Computed values

[HSE06+D3] stannite-type Cu₂ZnSiSe₄: formation energy per atom = -0.5 eV/atom
[r2SCAN+rVV10] UMnCN (space group Pnma): formation energy per atom = -0.8 eV/atom
[r2SCAN+rVV10] α-As₂Se₃: formation energy per atom = -0.1 eV/atom [experimental value: formation enthalpy -86.11 kJ/mol (powder, 298.15 K, fluorine combustion calorimetry)]
[r2SCAN] C2 Ir1 U2 (space group I4/mmm, No. 139): computed bandgap energy = 0.0 eV